| Crystal | Symmetry | System | Functional | Calculated smallest direct gap [eV] | measured |
|---|---|---|---|---|---|
| monoclinic HfGe<sub>3</sub>O<sub>8</sub> | Pm | - | DFT (PBE) | 3.053 | - |
| kyanite (Al<sub>2</sub>SiO<sub>5</sub>) | - | uniaxially strained by -1.5% along [001] | DFT (PBEsol) | 5.715 | unstrained Al2SiO5 (kyanite, P-1): band gap 9.4 eV (300 K, normal-incidence specular reflectance) |
| ZnHgSSe | R3m | +2% uniaxial strain along [11-20], other dimensions held | HSE06@PBE | 1.137 | - |
| orthorhombic ordered GeS<sub>0.5</sub>Se<sub>0.5</sub> | Pmm2 | - | PBEsol0 | 0.976 | GeS0.5Se0.5 (alloy, Pnma): smallest direct gap 1.38 eV (polarised absorption and photoreflectance) |
| alpha-germanium telluride | R3m | (0001) biaxial strain, ε = +1.6% | GW (G0W0@PBE) | 0.643 | - |
| MgHgSe2 | P-4m2 | - | RPBE | 0.680 | - |
| hexagonal potassium telluride (K<sub>2</sub>Te) | P6<sub>3</sub>/mmc | - | DFT (PBEsol) | 1.503 | - |
| K5AgTe3 | P-62m | - | DFT-LDA | 1.028 | - |
| M'-yttrium tantalate | P2/c | - | RPBE | 4.555 | YTaO4 (C2/c): optical gap 5.0 eV (single crystal, absorption edge from Tauc plots of polarized transmittance) |
| trigonal ordered Mg<sub>0.5</sub>Zn<sub>0.5</sub>O | P3m1 | at a pressure of 5 GPa | GW (G0W0@PBE) | 3.544 | Mg0.5Zn0.5O (alloy, P63mc): band gap 4.5 eV (film) |
| tetragonal ordered Hf<sub>0.25</sub>Zr<sub>0.75</sub>O<sub>2</sub> | P-4m2 | (100) biaxial strain, ε = +1.5% | GW (G0W0@PBEsol) | 5.754 | - |
| ZrSi2O6 | C222 | - | DFT (PBEsol) | 5.233 | - |
| orthorhombic PHF<sub>2</sub> | P2<sub>1</sub>2<sub>1</sub>2<sub>1</sub> | - | TPSS | 3.423 | - |
| rock-salt barium sulfide | Fm-3m | - | r2SCAN meta-GGA | 2.694 | smallest direct gap 3.94 eV (NaCl type, single crystal, 2 K, direct gap at X point) |
| cubic Rb<sub>4</sub>ZrSe<sub>4</sub> | P-43m | (110) biaxial strain, ε = -1% | DFT (PBE) | 2.724 | - |
| monoclinic ordered Sn<sub>0.3125</sub>Ge<sub>0.0625</sub>Si<sub>0.625</sub> | P2 | - | HSE06 hybrid DFT | 0.483 | - |
| trigonal Sn<sub>3</sub>S<sub>4</sub>Se<sub>2</sub> | P3m1 | +3.6% equibiaxial strain in (0001), other strain components zero | HSE06@PBE | 1.431 | - |
| hexagonal Mg<sub>2</sub>ZnO<sub>3</sub> | P-6m2 | - | DFT (PBE) | 2.333 | - |
| chalcopyrite CdSnP2 | I-42d | - | HSE06@PBE | 1.046 | band gap 1.17 eV (chalcopyrite, 298 K, direct) |
| rhombohedral cadmium metasilicate (CdSiO<sub>3</sub>) | R-3c | lattice fixed to that of MgSiO<sub>3</sub> | HSE06@PBE | 4.719 | unstrained CdSiO3 (P21/c): band gap 5.1 eV (powder, 10 K, synchrotron UV-VUV luminescence excitation edge) |
| trigonal WMoS<sub>2</sub>Se<sub>2</sub> | P3m1 | - | HSEsol | 1.957 | WMoS2Se2 (alloy, P63/mmc): optical gap 1.74 eV (nanostructure, UV-Vis absorbance) |
| chalcopyrite silver indium selenide | - | - | HSE06 hybrid DFT | 0.933 | band gap 1.24 eV (chalcopyrite, direct) |
| rhombohedral indium(III) sulfide (In<sub>2</sub>S<sub>3</sub>) | R-3c | - | DFT (PBE) | 0.754 | In2S3 (β, I41/amd): smallest direct gap 2.03 eV (300 K, optical) |
| trigonal InAl<sub>2</sub>As<sub>3</sub> | P3m1 | uniaxially strained by +0.8% along [0001] | GW (G0W0@PBE) | 1.264 | - |